First-principles data

Crystal & Symmetry & Case & Functional & Result & experiment \\
\hline
C14 ScMn2 & P6_3/mmc & - & revPBE & magnetization M 0.1 Bohr magnetons per atom & - \\
caesium silver bismuth chloride double perovskite & - & after r2SCAN+rVV10 structural relaxation & HISS & calculated minimum direct band gap 4.30 eV & - \\
HoNiSb & F-43m & - & vdW-DF3-opt2 & E_form -0.9 eV per atom & - \\
zinc monoselenide (ZnSe) & - & - & r2SCAN & second-order elastic constant C33 90.6 GPa; second-order elastic constant C44 42.4 GPa; second-order elastic constant C66 42.4 GPa & C44 39.84 GPa (cubic, single crystal, 300 K, ultrasonic) \\
wolframite-type indium orthotantalate & - & - & vdW-DF2 & E_form -2.6 eV per atom & - \\
perovskite KMgF3 & Pm-3m & - & r2SCAN & energy of cohesion 4.62 eV per atom & - \\
cadmium telluromolybdate (CdMoTeO6) & P-42_1m & - & PBE0 & calculated minimum direct band gap 5.40 eV & band gap 3.59 eV (tetragonal) \\
iron thiophosphate (FePS3) & C2/m & - & RPBE & NAC-corrected ω_max at Γ 560 cm⁻¹ & - \\
TaNi3 & P21/m & - & r2SCAN0 & V/N 12 Å³ per atom & TaNi3 (Pmmn): volume 12.34 Å³/atom (diffraction) \\
D03 triiron aluminide & - & - & RPBE & magnetization M 1.6 Bohr magnetons per atom & saturation moment per atom 1.3 μB \\
orthorhombic strontium metaplumbate & Pnma & - & HSE06 & calculated electronic band gap 1.4 eV & band gap 1.76 eV (optical) \\
iron(II) pyroborate (Fe2B2O5) & P-1 & - & revPBE & a-axis lattice constant 3.184 angstrom; b-axis length 6.603 angstrom; lattice parameter c 9.028 angstrom; interaxial angle alpha 103.40 deg; unit-cell angle β 88.91 deg; γ 93.88 deg & a = 3.231, b = 6.157, c = 9.355 Å (single crystal, single-crystal diffraction, on the paper's own axes) \\
cristobalite-type BPO4 & I-4 & - & r2SCAN+rVV10 & energy of cohesion 6.06 eV per atom & - \\
tetragonal zircon BiVO4 & I41/amd & - & vdW-DF-cx & isotropic shear modulus 36.1 GPa; isotropic Young's modulus 98.5 GPa; effective isotropic Poisson ratio 0.363; second-order elastic constant C11 201 GPa; second-order elastic constant C12 43.3 GPa; second-order elastic constant C13 86.9 GPa & - \\
fluorite-type SrCl2 & Fm-3m & - & LAK & second-order elastic constant C33 79.6 GPa; second-order elastic constant C44 11.1 GPa; second-order elastic constant C66 11.1 GPa & C44 9.45 GPa (fluorite, single crystal, 300 K, ultrasonic) \\
argyrodite-type Ag7AsS6 & - & with r2SCAN cell and atomic positions & B3LYP & calculated electronic band gap 1.8 eV & - \\